1. scheelite-type lithium gadolinium molybdate(1 1 4) surface (I4̄): r2SCAN+U (remark: perhaps lowered by a distortion) surface energy per unit area 0.61 J/m2
2. Cl1 Cu1 H3 N1 (I2₁3): r2SCAN+rVV10 D_calc 2.74 g/cm^3, formation energy ΔEcp relative to the most competing phases 49 meV/atom, atomization energy per atom 3.40 eV per atom
3. Cs1 S4 Sb2 (P1̄): DFT-HSE06 calculated bandgap 1.92 eV [measured: band gap 2.05 eV (experimental gap quoted from McCarthy and Kanatzidis)]
4. Ni4 O5 Zn1 (C2/m): r2SCAN+U, quasi-harmonic to first order αV/3 (300 K, r2SCAN+U) 10.2 ppm/°C, mean linear thermal expansion coefficient from 300 to 1000 K calculated with r2SCAN+U 11.7 ppm/°C, mode-averaged Gruneisen parameter ⟨γ⟩ at T = 300 K calculated with r²SCAN+U 1.69, thermal pressure coefficient (∂P/∂T)_V at 300 K (r2SCAN+U) 6.17 MPa/K
5. ordered Sr₀.₇₅Ca₀.₂₅O (Cmmm), temperature: 300: Boltzmann equation in PET-MAD, on a structure that the potential relaxed and DFT didn't average κL at 300 K (MLIP, BTE) 6.62 W m-1 K-1, κph at 300 K along the most thermally conductive direction, from the BTE using a machine learning potential (MLP) 6.72 W m-1 K-1, lattice thermal conductivity along the least conductive direction at 300 K (BTE, machine-learned potential) 6.54 W m-1 K-1, max/min LTC anisotropy at 300 K (MLIP-BTE) 1.03, average isotopically pure lattice thermal conductivity at 300 K (BTE, machine-learning potential) 6.64 W m-1 K-1, mean relative phonon linewidth at 300 K (BTE, machine-learning potential) 3.37 %
6. ScTcSn4 (I4/mcm): DFT-r2SCAN width of the energy window where the principal components of Re ε differ in sign 0.00 eV, CIELAB chroma 4, CIELAB lightness 80, a* (redness/greenness) -2, CIE 1976 colour parameter b* 3, minimum plasma energy over polarizations 2.06 eV
7. Ag1 Bi1 Pd3(2 0 1̄) surface (P2₁/m): r2SCAN+rVV10 surface energy per unit area 1.23 J/m2
8. VW7 (P4/mmm): the Boltzmann equation for a metal (r2SCAN, scaled by Ziman's formula, with PBEsol's spin-orbit correction) r2SCAN Ziman electron-phonon resistivity at 77 K, SOC-corrected where applicable 0.73 micro-ohm cm
9. O6 Si2 V1 (C2/c): r2SCAN+U (remark: the magnetic order is undecided) net magnetization 0.11 μB/atom
10. AcOF (F-43m): Boltzmann equation in r2SCAN off-diagonal share of the lattice thermal conductivity at 300 K from r2SCAN Boltzmann transport 1.00 %, κL,max/κL,min at 300 K (r2SCAN, BTE) 1.00, worst-direction phonon thermal conductivity kph at 300 K (Boltzmann transport, r2SCAN) 12.19 W m-1 K-1, mean fractional phonon linewidth at T = 300 K from r²SCAN Boltzmann transport calculations 1.90 %, average lattice thermal conductivity at 300 K (r2SCAN) 12.19 W m-1 K-1
11. B4 La2 Ni5 (C2/m): DFT-r2SCAN D_calc 7.34 g/cm^3, formation energy ΔEcp relative to the most competing phases 3 meV/atom, atomization energy per atom 5.56 eV per atom, N(EF) 0.42 per eV per atom
12. Ca2 Cu15 Zn2 (R3̄m): DFT-r2SCAN net magnetization 0.00 μB/atom
13. Cr1 O6 Re1 Sr1 (P312): DFT-r2SCAN net magnetization 0.00 μB/atom
14. Na2 O7 Te1 U1 (Imma), temperature: 900, bands: hse06, carriers: electrons, doping: 19: strained cells' stresses (r2SCAN) longitudinal modulus CL as entered in AMSET 127 GPa
15. CaMgNi4 (F-43m): revTPSS D_calc 6.03 g/cm^3, N(EF) 1.29 per eV per atom
16. Ir2 Mn1(1 0 3) surface (I4/mmm): r2SCAN+rVV10 WF 5.27 eV
17. titanium(III) oxyfluoride (P4₂/m): DFT-r2SCAN (remark: the magnetic order is undecided) largest local moment 0.67 Bohr magnetons, magnetization 0.34 T, min(E_non-FM) − EFM 1 meV per magnetic atom
18. Al4 Cd1 S1 Sb4 (I4̄): DFT-r2SCAN shear modulus 28 GPa, modulus of elasticity in tension 72 GPa
19. Ca8 Mg1 (I4/mmm): DFT-r2SCAN net magnetization 0.00 μB/atom
20. Na2ZnGeO4 (Pc): r2SCANh, of the electrons alone, at long wavelengths birefringence 0.023, n 1.662
21. tavorite lithium vanadium fluorophosphate: r2SCAN+U formation energy per atom -2.74 eV per atom
22. zincblende cadmium telluride: r2SCAN+rVV10 highest principal lattice thermal conductivity (LTC) at 300 K from an r2SCAN phonon BTE calculation 5.41 W m-1 K-1
23. Bi1 La3 O7 (Cmcm): r2SCANh, of the electrons alone, at long wavelengths birefringence 0.014, n 2.073
24. Na2MoO4 (Fd-3m): DFT-HSE06 calculated Eg^dir 6.00 eV [measured: optical gap 4.57 eV (absorption edge from [F(R)hv]^2 plot, UV-Vis diffuse reflectance)]